Simulation summary

Within r²SCAN+U, tetragonal Li₂NiF₄ (I4/mmm) is found to have a max. atomic moment of 1.73 μ_B, a magnetisation μ_0M of 0.00 T and a magnetic energy difference ΔE = E_other − E_FM (lowest-energy other order) of -53 meV per magnetic atom.
tetragonal Cu₃AuB₄Se₈ (P4̄) was studied in HSE06 hybrid DFT, where its calculated band gap E_g equals 2.46 eV.
Nb2PN (P63/mmc) was studied in r²SCAN+rVV10, where its formation energy from the elements equals -1.04 eV per atom.
cubic NaPdP (P2₁3) was studied in r2SCAN meta-GGA, where its volume equals 20.3 Å^3/atom.
Within DFT (PBEsol), cubic Ti₂OsRh (Fm3̄m) is found to have a magnetic moment of 0.00 μ_B/atom.
Ba2Cu2ZrS5 (C2/m) was studied in HSE06 hybrid DFT, where its calculated E_g^dir equals 1.14 eV.
Within HSE06 hybrid DFT, hexagonal ordered Ba₀.₅Sr₀.₅O (P6₃/mmc) is found to have a formation energy from the elements of -2.64 eV per atom.
Within r²SCAN+U, tetragonal Sr₂MnO₄ (I4/mmm) is found to have a density of 5.45 g/cm³.
Within r2SCAN meta-GGA, orthorhombic YbZn₂ (Imma) is found to have a formation energy from the elements of -0.39 eV per atom.
Within HSE06 hybrid DFT, SnO (P213) is found to have a volume of 18.2 Å^3/atom. In experiments on SnO (P4/nmm), the volume is 18.13 Å³/atom (296 K, diffraction).
Li4CdB4 (P-3m1) was studied in r2SCAN meta-GGA, where its magnetic moment equals 0.00 μ_B/atom.
Zr3Nb2AlSn3 (P63/mcm) was studied in a learned potential, quasi-harmonic to first order, on a structure that the potential relaxed and DFT didn't, where its axial thermal expansivity (1/c)(dc/dT) at 300 K from an ML potential equals 8.8 10⁻⁶/K.
cubic LiSc₂In (Fm3̄m) was studied in a learned potential, at 300 K with vibrations, on a structure that the potential relaxed and DFT didn't, where its mean atomic volume at T = 300 K from a machine-learned force field with lattice vibrations equals 21.45 Å^3/atom.
Within r2SCAN meta-GGA, orthorhombic LiIO₂F₂ (Pnna) is found to have a volume of 13.5 Å^3/atom.
Within r²SCAN+rVV10, tetragonal SrRuPF (P4/nmm) is found to have a magnetic moment of 0.00 μ_B/atom.
monoclinic SiS₂ (P2₁/c) was studied in r²SCAN+rVV10, where its volume equals 22.9 Å^3/atom. In experiments on SiS2 (I-42d), the volume is 21.34 Å³/atom (diffraction).